Calculated properties

Compound, Space group, Case, Theory, Remark, Result, measured
tetragonal AgSbSn, P4/nmm, -, PET-OMat-S (machine-learned potential), without LO-TO splitting, highest-frequency Γ mode without LO–TO splitting 97 1/cm, -
monoclinic Ag₂LuSe₆Sr₂Y, Cm, -, DFT-r2SCAN, -, volume 26 A^3/atom, -
tetragonal Ge₂MgPdSr, I4̄m2, -, DFT-PBEsol, without LO-TO splitting, highest-frequency Γ mode without LO–TO splitting 281 1/cm, -
tetragonal strontium molybdate, -, -0.75% biaxial strain in the (001) plane, DFT-r2SCAN, -, theoretical band gap 4.2 eV, -
tetragonal MnNb₂, I4/mcm, -, OFR2, doubtful, volume 16 A^3/atom, -
orthorhombic IrNiVW, Pmmm, -, DFT-HSE06, -, lowest ω_opt(Γ) (< 0 if imaginary) 139.5 1/cm, -
Pd3Au, Cmmm, -, DFT-HSE06, -, theoretical band gap 0.0 eV, -
magnetite (ferroferric oxide), Fd3̄m, -, CHGNet 0.3.0 (machine-learned potential), without LO-TO splitting, highest-frequency Γ mode without LO–TO splitting 707 1/cm, "highest zone-centre phonon = 670 cm⁻¹ (cubic spinel (above Verwey transition), single crystal, 150 K, polarized Raman scattering)"
trigonal Ge₃Si₂Sn, P3m1, -, LAK, -, volume 25 A^3/atom, -
rhombohedral C₅GeSi₄, R3m, -, TASK, -, theoretical band gap 1.8 eV, -
tetragonal Bi₂Co₂TiV, P4̄m2, -, PET-OMat-S (machine-learned potential), -, C44 37.87 GPa; Voigt-Reuss-Hill Poisson ratio ν_VRH 0.321; longitudinal wave velocity of the polycrystalline aggregate 4.386 km s⁻¹; aggregate shear-wave velocity V_S 2.251 km s⁻¹; elastic-constant Debye temperature T_D 286.2 K, -
orthorhombic HfO₈Si₂Ti, C222, -2.25% uniaxial strain along [010], PET-MAD-S 1.6+D3(BJ) (machine-learned potential), -, volume 10 A^3/atom, -
tetragonal I₃Li₇O₂, I4/mmm, -, DD-RSH-CAM, -, theoretical band gap 6.6 eV, -
orthorhombic InScSe₃Zn, Cmcm, "+2% biaxial strain in the (010) plane, other dimensions held", DFT-PBEsol, -, lowest ω_opt(Γ) (< 0 if imaginary) 16.81 1/cm, -
monoclinic wolframite scandium niobate, -, -, DFT-HSE06, -, theoretical minimum direct energy gap 5.227 eV, "band gap = 4.8 eV (monoclinic wolframite-type, powder, UV-vis diffuse reflectance)"
Li2GaRhO4, P2/m, -, DFT-PBEsol, -, aggregate shear-wave velocity V_S 3.441 km s⁻¹; elastic-constant Debye temperature T_D 547.0 K, -
monoclinic Ag₂HgSe₂SiTe₂, Pc, -, r2SCANh+SOC, -, theoretical band gap 0.9 eV, -
Na2AgCl3, Immm, -1% biaxial strain in the (001) plane, PBE0, -, theoretical band gap 4.7 eV, -
TiTe2, Fd-3m, -, DFT-r2SCAN, without LO-TO splitting, highest-frequency Γ mode without LO–TO splitting 253 1/cm, -
monoclinic F₂H₄P₂Sn, C2/m, -, rVV10, -, theoretical minimum direct energy gap 0.966 eV, -
cubic Nb₆RuSn, Pm3̄, -, PET-MAD-S 1.6 (machine-learned potential), -, volume 18 A^3/atom, -
monoclinic AlGaN₂, Cm, +2.25% uniaxial strain along [100], DFT-PBEsol, -, lowest ω_opt(Γ) (< 0 if imaginary) 151.3 1/cm; mean high-frequency relative permittivity 5.222; static refractive index n(0) averaged over directions 2.285, "Al0.5Ga0.5N (alloy, P63mc): electronic permittivity = 4.4 (film, in the basal plane, infrared ellipsometry)"
orthorhombic B₃CV₆, Amm2, -, DFT-PBEsol, -, bulk modulus 287 GPa, -
orthorhombic AlGa₂N₄Sc, Pmm2, -, DD-PBE0, -, theoretical band gap 3.9 eV, -
zinc-blende BeS, F-43m, +3% biaxial strain in the (001) plane, DFT-HSE06, -, theoretical minimum direct energy gap 6.488 eV, -
cubic Co₄IrTa, F4̄3m, -, TM, -, ΔH_f -0.2 eV per atom, -
TaNi2B2, I4/mmm, -, DFT-PBEsol, -, volume 10 A^3/atom, -
tetragonal Au₄BrClK₆, I4/mmm, -, PET-OMat-S (machine-learned potential), -, volume 32 A^3/atom, -
monoclinic F₆MgV₂, C2/m, -, DFT (LDA), not the ground state, magnetic moment 0.7 Bohr magnetons per atom, -
tetragonal zinc gallium selenide, P4̄2m, -, AM05, -, ΔH_f -0.6 eV per atom, -
orthorhombic RuSeTe, Pmn2₁, -, evGW@r2SCAN, -, theoretical band gap 1.0 eV, -
cubic perovskite barium metasilicate, -, -, DFT-HSE06, -, ΔH_f -2.6 eV per atom, BaSiO3 (P212121): formation enthalpy = -1623.6 kJ/mol (298 K)